## GeSnSSe (space group R3m), (0001) biaxial strain, ε = -2%
PET-OMat-S (machine-learned potential) results
average volume per atom: 24.6 A^3/atom

## CoNiGeSi (space group P21), (010) biaxial strain, ε = -3%
DFT-PBEsol results
average volume per atom: 11.3 A^3/atom

## Al2TeO6 (space group P-421m)
DFT-PBE results
average volume per atom: 10.3 A^3/atom

## cubic boron monophosphide
AM05 results
average volume per atom: 11.6 A^3/atom
lab value: volume 11.68 Å³/atom (diffraction)

## Si3C (space group R3m)
MACE-MPA-0 (machine-learned potential) results
average volume per atom: 14.7 A^3/atom

## CoAl7 (space group P-6m2)
DFT-PBE results
average volume per atom: 15.4 A^3/atom

## PtPd2NiSi4 (space group Pm), (001) biaxial strain, ε = +0.75%
MACE-MPA-0 (machine-learned potential) results
average volume per atom: 14.4 A^3/atom

## La2FeAlO6 (space group P4/mmm), pressure: 6 GPa
DFT-PBE results
average volume per atom: 10.9 A^3/atom